hexagonal KSrCO3F [P-6m2], (0001)-plane biaxial strain: -2%
functional: GLLB-SC
computed band gap: 8.80 eV
observed: unstrained KSrCO3F (P-6m2): optical gap 6.36 eV (single crystal, UV transmission cut-off wavelength)

tetragonal CaNiCoC2 [I-4m2]
functional: LDA
computed band gap: 0.00 eV

rhombohedral NiPbF6 [R-3]
functional: PBEsol
computed band gap: 0.15 eV

pyrite-type SnO2 [Pa-3], +2.25% shear strain between [110] and [001]
functional: HSE06
computed band gap: 2.62 eV
observed: unstrained SnO2 (rutile, P42/mnm): band gap 3.62 eV (298 K)

hexagonal Sr3MnN3 [P63/m], (0001)-plane biaxial strain: +0.5%
functional: HSE06
computed band gap: 0.00 eV

cubic Sc3S4 [I-43d]
functional: HSE06
computed band gap: 0.00 eV

monoclinic Mg2ScMoO6 [C2/m]
functional: HSE06
computed band gap: 1.57 eV

Ru6Al5Ga3 [Pm], on the lattice of Co6Al5Ga3
functional: PBEsol
computed band gap: 0.00 eV

Co2NiAg [P21/m]
functional: HSE12s
computed band gap: 0.00 eV

monoclinic C14H24N2NiO15P4 [C2/c], P = 1 GPa
functional: HSE06
computed band gap: 4.06 eV

orthorhombic Fr3KBr4 [Cmmm], -1.5% uniaxial strain parallel to [010]
functional: v2-sregTM
computed band gap: 3.84 eV

trigonal ordered Cs1.5Rb1.5Bi [P3m1], (0001)-plane biaxial strain: +1.6%
functional: HSE06
computed band gap: 0.26 eV

cubic Cs2HfBr6, using the Cs2PoBr6 cell parameters
functional: DD-PBE0
computed band gap: 5.85 eV

tetragonal ordered Cs0.5Rb0.5CaBi [P4mm]
functional: LDA (VWN)
computed band gap: 0.79 eV

rhombohedral Al6BAs7 [R3m], biaxially strained by +2.25% in the (0001) plane, cell otherwise fixed
functional: HSE06
computed band gap: 0.94 eV

tetragonal HgI [I4/mmm]
functional: GW (G0W0 from r²SCAN)
computed band gap: 2.99 eV
observed: band gap 2.37 eV (at 300 K, by optical absorption, on a single crystal)

trigonal HgInTeI [P3m1], (0001)-plane biaxial strain: +1.6%
functional: SCAN
computed band gap: 0.75 eV

trigonal NiGe4 [P3121], biaxially strained by +2% in the (0001) plane, cell otherwise fixed
functional: r2SCAN
computed band gap: 0.00 eV

Zn2Cd2SSe2Te [Amm2]
functional: OFR2
computed band gap: 0.54 eV

C6H16Cu2N2O12 [P-1], at 1.5 GPa
functional: DD-RSH-CAM
computed band gap: 1.38 eV

Ti3Sn [Pm-3m], +2.4% biaxial strain in the (110) plane
functional: PBEsol
computed band gap: 0.00 eV

trigonal Cd6S5Se [P31m]
functional: HSE06
computed band gap: 2.07 eV

Rb2SrZn2S4 [C2/m]
functional: LDA
computed band gap: 1.96 eV

tetragonal Ca2Au4GaGe3 [P-4m2], P = 8 GPa
functional: HSE06
computed band gap: 0.00 eV

MgPb5Se6 [R32]
functional: r²SCAN0
computed band gap: 2.17 eV

tetragonal YV2Al4 [I4/mmm], using the YTi2Al4 cell parameters
functional: PBEsol+DMFT
computed band gap: 0.00 eV

orthorhombic LaBiAl2O6 [Imm2]
functional: HSE06
computed band gap: 4.68 eV

ZrMo2O8 [P-3m1], +1% uniaxial strain along [1-100]
functional: AK13
computed band gap: 3.69 eV

CsVAs2O7 [C2], +4.5% biaxial strain in the (010) plane
functional: AK13
computed band gap: 1.17 eV

trigonal NbW3S3Se5 [P3m1], P = 2 GPa
functional: GFN1-xTB (tight binding)
computed band gap: 0.00 eV

monoclinic Cs2H4AsPO8 [C2]
functional: HSE06
computed band gap: 6.32 eV

monoclinic SrLaO4 [Cm]
functional: HSE06
computed band gap: 0.00 eV